Simulation summary

## Zr3S2Te4 in P3m1, Se-for-S substitution (site 1 of 2), with 12.5% selenium
HSE06+D3(BJ) results
remark: doubtful: the k-mesh, or the interpolation on it, may be too coarse
electronic density of states near the Fermi level (within about 0.4 eV): 0.152 states/eV per atom

## VWAsP in Pmn21, (010) surface, 17.1 Å film
HSE06 results
WF: 4.81 eV

## Ge4SnSiN8 in R3m
PBEsol+D3(BJ) results
remark: doubtful: it includes the strain energy of another functional's geometry
formation energy referenced to the R3m phases of Ge2SiN4 and Ge2SnN4: 56.92 meV atom⁻¹

## Hf2V2C3 (001) in C2/m, 10.0-Å-thick slab
PBEsol results
electronic density of states near the Fermi level (within about 0.2 eV): 0.520 states/eV per atom
spin polarization near the Fermi level: 16.72 %
maximum spin magnetic moment on a single atom: 0.619 μB

## In2Al2GaP4As in Imm2
PBEsol+D3(BJ) results
me*: 0.11 m_e

## TaVGe in P-62m, Sn substituting for V, 1 in 9
r2SCAN results
length of lattice vector a: 6.814 Å
lattice parameter c: 3.501 Å
average distance from the impurity site to the 12 nearest atoms: 2.879 Å
change in average atomic volume: 1.714 %

## Pt3Cu4Sn in P-1
PBEsol results
electronic density of states near the Fermi level (within about 0.4 eV): 0.351 states/eV per atom

## Zr4NiGe in I422, (100) surface, 13.0 Å film
PET-OMat-S (machine-learned potential) results
specific surface energy: 1.78 J/m2

## Hg2SeTe (110) in Pmn21, 12.0-Å-thick slab
HSE06 results
remark: doubtful: the cells may differ in a second way, such as a distortion that only some of them made, so their differences needn't come from the stated change
electron affinity: 4.09 eV

## CsO in Cmce, P-for-O substitution, 1 out of 16
r2SCAN results
cell spin magnetic moment: 1 μB
maximum spin magnetic moment on a single atom: 0.172 μB

## Y2Ni2Ga in Immm
LDA results
calculated energy band gap: 0.00 eV

## Li3LaAs2, slab model of the (10-10) surface, approximately 11 Å thick, with Na on the outermost Li sites
PBEsol results
electron affinity: 2.91 eV

## LaNiAuSn2 in Cmme, Bi-for-Sn substitution (5-fold site), 1 out of 12
HSE12 results
electronic density of states near the Fermi level (within about 0.4 eV): 0.287 states/eV per atom

## Rb2Ni3S4 in Fmmm
MACE-MPA-0 (machine-learned potential) results
mean atomic volume: 23.5 Å³ per atom

## Li2BeGe in F-43m
HSE06 results
calculated energy band gap: 0.64 eV

## orthorhombic Ba2SiO4 in Pnma, Bi substituting for Si, 1 in 4
r2SCAN results
substitutional energy: 8.68 eV

## La2Pt3AgGe4 in C222, Sb-for-Ge substitution (site 3 of 3), 1 out of 12
SevenNet-l3i5 (machine-learned potential) results
substitutional energy: -0.01 eV

## Zr2PdH2 (100) in I4/mmm, 7.9-Å-thick slab
HSE12s+SOC results
calculated energy band gap: 0.00 eV

## LaCmCl6 in P-6
LDA (VWN) results
remark: doubtful: it includes the strain energy of another functional's geometry
enthalpy of mixing ΔH_mix relative to CmCl3 and LaCl3 in the P63/m structure: 4.784 meV atom⁻¹

## 4H-SnS2, Au-for-Sn substitution, 1 out of 18
HSE06 results
remark: doubtful
calculated width of the largest electronic gap close to EF: 0.979 eV
measured: undoped SnS2 (4-layer polytype, P63mc): band gap 2.22 eV (optical absorption)

## Zr6NbMoC8 in C2/m, neutral C vacancy (site 2 of 4), 48-atom cell, from the pure elements
r2SCAN results
E_f: 0.97 eV

## WRuIr2O8 in Cmm2, neutral Ir vacancy (site 2 of 2), 24-atom cell, chemical potentials of the pure elements
AM05 results
remark: doubtful: it includes the strain energy of another functional's geometry
E_f: 0.25 eV

## Ca2MnNi4Ge3 in C222, Sr-for-Ca substitution, 1 out of 6
r2SCAN results
remark: not the ground state
electronic density of states near the Fermi level (within about 0.4 eV): 0.622 states/eV per atom
spin polarization near the Fermi level: 0.75 %
cell spin magnetic moment: 12.07 μB
maximum spin magnetic moment on a single atom: 3.902 μB

## WNiSi, slab model of the (001) surface, ≈10-Å-thick layer with the outermost W substituted by Ti, indices in the ordered crystal's lattice basis
PBEsol results
calculated energy band gap: 0.00 eV